Calculated properties

Crystal, Space group, System, measured, Functional, Atomic volume [Å³ per atom]
Cu2SnS3, Cmc21, -, Cu2SnS3 (Cc): volume = 20.11 Å³/atom (diffraction), MACE-MPA-0 (machine-learned potential), 20.4
Ba4H4At3I, I4mm, -, -, PET-MAD-S 1.6 (machine-learned potential), 31.2
O6SbScSr2, I4/m, biaxially strained by -0.8% in the (110) plane, -, r²SCAN+rVV10, 12.8
AlCa2NaS4, I-42m, -, -, vdW-DF3-opt2, 25.0